DFT results

Task: estimate the optB86b-vdW result for cinnabar-type HgSe.
Answer: volume 26.4 Å^3/atom
In the lab, HgSe (F-43m) shows a volume of 28.07 Å³/atom (diffraction).

Q: What does r²SCAN+rVV10 give for K2MoBr5 (space group P4/mmm)?
A: The volume is 34.3 Å^3/atom.

Q: What does r²SCAN give for rhombohedral Fe4Pd (space group R-3m)?
A: The volume is 12.7 Å^3/atom.

Q: What does r²SCAN give for CaF2-type UN2?
A: The volume is 12.2 Å^3/atom.
Measurements on it find a volume of 12.40 Å³/atom (diffraction).

Q: What does r²SCAN give for cubic HfCoP (space group F-43m)?
A: The volume is 14.9 Å^3/atom.

Q: What does GGA-PBEsol give for LuPaIr2 (space group C2/m)?
A: The volume is 20.2 Å^3/atom.

Task: estimate the r²SCAN result for triclinic KTcO(AsO4) (space group P-1).
Answer: volume 13.0 Å^3/atom

Task: estimate the r²SCAN+rVV10 result for hexagonal La5Sn3 (space group P63/mcm).
Answer: volume 34.2 Å^3/atom